Task: estimate the DFT (PBEsol) result for CuSbS$_{2}$ (space group #160).
Answer: mass per unit volume 4.580 g/cm^3, mean nearest-neighbour distance 2.351 Å, a-axis lattice constant 4.391 Å, unit cell dimension c 16.24 Å and ⟨d$_{NN}$⟩ (Sb site, 4-fold coordination) 2.528 Å
Experiment gives CuSbS2 (chalcostibite, Pnma) a density of 4.95 g/cm³.

Q: What does DFT (PBEsol) give for MnFeHfSn$_{2}$ (space group #119)?
A: The mass per unit volume is 9.624 g/cm^3, the mean nearest-neighbour distance is 2.668 Å, the a-axis lattice constant is 3.833 Å, the unit cell dimension c is 12.37 Å and the ⟨d$_{NN}$⟩ (Sn site, 5-fold coordination) is 2.609 Å.

Task: estimate the DFT (r2SCAN) result for ZrSiC$_{2}$ (space group #160).
Answer: mass per unit volume 4.460 g/cm^3, mean nearest-neighbour distance 1.991 Å, a-axis lattice constant 3.313 Å, unit cell dimension c 67.36 Å and ⟨d$_{NN}$⟩ (Zr site, 4-fold coordination) 2.146 Å

Q: What does DFT (r2SCAN) give for Ba2RuPbS6 (space group P4/mmm)?
A: The mass per unit volume is 5.096 g/cm^3, the mean nearest-neighbour distance is 2.632 Å, the a-axis lattice constant is 5.013 Å, the unit cell dimension c is 10.05 Å and the ⟨d$_{NN}$⟩ (Ru site, 2-fold coordination) is 2.297 Å.

Task: estimate the DFT (r2SCAN) result for BaCa2Sc4O9 (space group R-3m).
Answer: mass per unit volume 4.036 g/cm^3, mean nearest-neighbour distance 2.147 Å, a-axis lattice constant 5.703 Å, unit cell dimension c 23.72 Å and ⟨d$_{NN}$⟩ (Ca site, 3-fold coordination) 2.404 Å

Task: estimate the DFT (r2SCAN) result for Lu$_{2}$Co$_{3}$NiSi$_{4}$ (space group #24).
Answer: mass per unit volume 8.297 g/cm^3, mean nearest-neighbour distance 2.383 Å, a-axis lattice constant 5.397 Å, b lattice parameter 9.629 Å and unit cell dimension c 10.75 Å

Q: What does DFT (PBEsol) give for Sc$_{2}$CoGa (space group #123)?
A: The mass per unit volume is 5.506 g/cm^3, the mean nearest-neighbour distance is 2.736 Å, the a-axis lattice constant is 3.171 Å, the unit cell dimension c is 6.557 Å and the ⟨d$_{NN}$⟩ (Ga site, 14-fold coordination) is 3.013 Å.

Task: estimate the DFT (PBEsol) result for TaNbInGe (space group #164).
Answer: mass per unit volume 10.15 g/cm^3, mean nearest-neighbour distance 2.649 Å, a-axis lattice constant 3.328 Å, unit cell dimension c 15.74 Å and ⟨d$_{NN}$⟩ (Ge site, 6-fold coordination) 2.542 Å

Q: What does DFT (r2SCAN) give for Nb2Mo3Ru3 (space group Cmmm)?
A: The mass per unit volume is 10.41 g/cm^3, the mean nearest-neighbour distance is 2.666 Å, the a-axis lattice constant is 6.457 Å, the b lattice parameter is 8.852 Å, the unit cell dimension c is 4.335 Å and the mean distance between the Mo site and its first-shell neighbors is 2.856 Å.

Task: estimate the DFT (r2SCAN) result for TaGeSe$_{2}$ (space group #194).
Answer: mass per unit volume 7.724 g/cm^3, mean nearest-neighbour distance 2.627 Å, a-axis lattice constant 3.387 Å, unit cell dimension c 17.81 Å and ⟨d$_{NN}$⟩ (Ge site, 2-fold coordination) 2.772 Å

Q: What does DFT (r2SCAN) give for Ti$_{4}$NbW$_{3}$Cu$_{4}$ (space group #38)?
A: The mass per unit volume is 10.20 g/cm^3 and the mean nearest-neighbour distance is 2.642 Å.

Task: estimate the DFT (r2SCAN) result for Na$_{3}$MnCl$_{5}$ (space group #140).
Answer: mass per unit volume 2.343 g/cm^3, mean nearest-neighbour distance 2.577 Å, a-axis lattice constant 7.626 Å, unit cell dimension c 14.68 Å and mean distance between the Na site and its first-shell neighbors 3.174 Å

Q: What does DFT (r2SCAN) give for A15 V$_{3}$Au (uniaxially strained by +0.5% along [001])?
A: The mass per unit volume is 10.19 g/cm^3, the mean nearest-neighbour distance is 2.491 Å, the shortest Au–X distance (X in the first shell) is 2.707 Å, the maximum first-shell Au–neighbour separation r$_{max}$ is 2.717 Å and the ⟨ε$_{⊥}$⟩ is -0.114 %.

Q: What does DFT (PBEsol) give for MnIr$_{5}$ (space group #65)?
A: The mass per unit volume is 20.58 g/cm^3, the mean nearest-neighbour distance is 2.664 Å, the a-axis lattice constant is 3.800 Å, the b lattice parameter is 11.37 Å, the unit cell dimension c is 3.797 Å and the ⟨d$_{NN}$⟩ (Ir site, 12-fold coordination) is 2.686 Å.

Task: estimate the DFT (PBEsol) result for MgHg$_{3}$Se$_{3}$Te (space group #38).
Answer: mass per unit volume 6.917 g/cm^3, mean nearest-neighbour distance 2.661 Å, a-axis lattice constant 4.394 Å, b lattice parameter 8.758 Å, unit cell dimension c 12.36 Å and ⟨d$_{NN}$⟩ (Hg site, 4-fold coordination) 2.703 Å

Q: What does hybrid DFT (HSE06) give for RbYIn$_{2}$I$_{6}$ (space group #146)?
A: The mass per unit volume is 3.919 g/cm^3, the mean nearest-neighbour distance is 3.180 Å, the a-axis lattice constant is 8.675 Å, the unit cell dimension c is 22.73 Å and the mean distance between the I site and its first-shell neighbors is 3.039 Å.

Task: estimate the DFT (r2SCAN) result for MgPd$_{5}$Ga$_{2}$ (space group #139).
Answer: mass per unit volume 9.731 g/cm^3, mean nearest-neighbour distance 2.635 Å, a-axis lattice constant 4.099 Å, unit cell dimension c 14.13 Å and ⟨d$_{NN}$⟩ (Ga site, 12-fold coordination) 2.692 Å

Task: estimate the DFT (PBEsol) result for SmTeF (space group P4/nmm).
Answer: mass per unit volume 7.726 g/cm^3, mean nearest-neighbour distance 2.737 Å, a-axis lattice constant 4.097 Å, unit cell dimension c 7.605 Å and ⟨d$_{NN}$⟩ (Te site, 13-fold coordination) 3.396 Å

Q: What does DFT (PBEsol) give for BeHg$_{3}$S$_{2}$Te$_{2}$ (space group #160)?
A: The mass per unit volume is 7.269 g/cm^3, the mean nearest-neighbour distance is 2.438 Å, the a-axis lattice constant is 4.205 Å, the unit cell dimension c is 41.62 Å and the ⟨d$_{NN}$⟩ (Hg site, 4-fold coordination) is 2.650 Å.

Q: What does DFT (PBEsol) give for Lu2O2Se (space group P-3m1)?
A: The mass per unit volume is 9.640 g/cm^3, the mean nearest-neighbour distance is 2.349 Å, the a-axis lattice constant is 3.716 Å, the unit cell dimension c is 6.639 Å and the ⟨d$_{NN}$⟩ (Lu site, 4-fold coordination) is 2.218 Å.
In the lab, it shows a = 3.741 Å (single crystal, 100 K, single-crystal X-ray diffraction).

Q: What does DFT (PBEsol) give for Mg$_{2}$AuInS$_{4}$ (space group #25)?
A: The mass per unit volume is 4.341 g/cm^3 and the mean nearest-neighbour distance is 2.403 Å.

Q: What does DFT (PBEsol) give for Fe2PtCoNi4 (space group P4/mmm)?
A: The mass per unit volume is 11.04 g/cm^3, the mean nearest-neighbour distance is 2.480 Å, the a-axis lattice constant is 3.552 Å, the unit cell dimension c is 7.157 Å and the ⟨d$_{NN}$⟩ (Co site, 12-fold coordination) is 2.484 Å.

Q: What does DFT (r2SCAN) give for CoTiO3 (space group Pnma)?
A: The mass per unit volume is 5.198 g/cm^3, the mean nearest-neighbour distance is 1.968 Å, the a-axis lattice constant is 5.171 Å, the b lattice parameter is 7.425 Å, the unit cell dimension c is 5.153 Å and the ⟨d$_{NN}$⟩ (Co site, 4-fold coordination) is 2.035 Å.
When CoTiO3 (ilmenite type, R-3) is measured, the density is 4.986 g/cm³ (298 K, X-ray diffraction).

Q: What does hybrid DFT (HSE06) give for BaSrAgSb (space group #216)?
A: The mass per unit volume is 5.541 g/cm^3, the mean nearest-neighbour distance is 3.537 Å, the a-axis lattice constant is 8.168 Å and the ⟨d$_{NN}$⟩ (Sb site, 8-fold coordination) is 3.537 Å.